Calculated properties

At the r²SCAN+SOC level, Ra2LaMoO6 [Fm-3m, cubic] (-0.5% biaxial strain in the (001) plane) shows a V/N of 16.3 Å³/atom.
According to DFT-r2SCAN, SrCaTe2 [R3m] has a V/N of 35.4 Å³/atom.
At the DFT-HSE06 level, Pd [Fm-3m] (-0.8% biaxial strain in the (110) plane) shows a V/N of 14.8 Å³/atom. Experiment gives unstrained Pd (Fm-3m) a volume of 14.71 Å³/atom (diffraction).
At the PET-OMAD-S (machine-learned potential) level, Ba2AuSb [Fm-3m] shows a V/N of 33.6 Å³/atom.
According to TM, TiSi2C3 [P3m1, trigonal] (at 20 GPa) has a V/N of 10.3 Å³/atom.
At the DFT (LDA) level, wurtzite GaN [P63mc] shows a V/N of 11.2 Å³/atom. As measured, it has a volume of 11.52 Å³/atom (diffraction).
According to PET-OMat-S (machine-learned potential), gamma-magnesium orthogermanate (+1% biaxial strain in the (001) plane) has a V/N of 10.5 Å³/atom. In the lab, unstrained Mg2GeO4 (Fd-3m) shows a volume of 10.01 Å³/atom (diffraction).
According to SCAN+rVV10, ZnAlGaO4 [Imma, orthorhombic] has a V/N of 9.8 Å³/atom.
At the optB86b-vdW level, Li3SO4F [P-43m, cubic] shows a V/N of 10.2 Å³/atom.
According to HSE06+D3, TiAs2O6Cl2 [P-3, trigonal] has a V/N of 20.0 Å³/atom.
According to TM, BaMg3O4 [Cmmm, orthorhombic] has a V/N of 12.3 Å³/atom.
According to SG4, Rb3AuI2 [Immm, orthorhombic] has a V/N of 47.7 Å³/atom.
At the PET-OMat-S (machine-learned potential) level, A15 trichromium silicide (-2.4% biaxial strain in the (001) plane) shows a V/N of 11.1 Å³/atom. Measurements on unstrained Cr3Si (Pm-3n) find a volume of 11.81 Å³/atom (diffraction).
According to DFT-PBEsol, CsRbCaCl4 [I4mm, tetragonal] (+1.2% biaxial strain in the (001) plane) has a V/N of 34.2 Å³/atom.
At the MACE-MPA-0 (machine-learned potential) level, RbNaOsO4 [I-4, tetragonal] shows a V/N of 22.2 Å³/atom.
According to HISS, Hf3Fe2CoPt6 [C2/m, monoclinic] (remark: doubtful) has a V/N of 15.7 Å³/atom.
According to PET-OMAD-S (machine-learned potential), half-Heusler LuNiSb (at 4 GPa) has a V/N of 19.1 Å³/atom. In experiments on LuNiSb (F-43m) at ambient pressure, the volume is 20.04 Å³/atom (diffraction).
At the SevenNet-0 (machine-learned potential) level, Ta2CoRh3 [P-1, triclinic] shows a V/N of 14.9 Å³/atom.
According to DFT-HSE06, SbGaF6 [R-3, rhombohedral] has a V/N of 16.0 Å³/atom.
At the DFT-r2SCAN level, Y2CN2O2 [P-3m1, trigonal] (+1.5% biaxial strain in the (0001) plane) shows a V/N of 14.2 Å³/atom.
According to DFT-HSE06, Ti4VMo3C4 [R3m] has a V/N of 12.3 Å³/atom.
At the r²SCAN+rVV10 level, SnVSe2Te2 [P3m1, trigonal] shows a V/N of 26.1 Å³/atom.
At the GFN1-xTB (tight binding) level, Sn6Si5Ge [Cm, monoclinic] shows a V/N of 27.2 Å³/atom.
According to LAK, LiCdCl3 [Pm-3m, cubic] has a V/N of 28.3 Å³/atom.
According to rSCAN, Sr2In [I4/mmm, tetragonal] has a V/N of 41.3 Å³/atom.
At the optPBE-vdW level, Cu3Zn [P6_3/mmc, hexagonal] shows a V/N of 12.7 Å³/atom.
According to r²SCAN+rVV10, La2FeAlO6 [I4/m, tetragonal] (+3% biaxial strain in the (001) plane) (remark: not the ground state) has a V/N of 11.9 Å³/atom.
At the DFT-PBEsol level, Y2ZnIn [Fm-3m, cubic] shows a V/N of 23.8 Å³/atom.
According to DFT-PBEsol, Cd2Zn3Se3Te2 [R3m, rhombohedral] (+1% biaxial strain in the (11-20) plane) has a V/N of 27.1 Å³/atom.
According to DFT-PBEsol, ScInO2 [P6_3/mmc, hexagonal] has a V/N of 13.8 Å³/atom.
According to DFT-r2SCAN, HfVZnGa [F222, orthorhombic] has a V/N of 15.7 Å³/atom.
According to DFT-PBEsol, Cu2ZnSiSTe3 [Cm, monoclinic] has a V/N of 23.6 Å³/atom.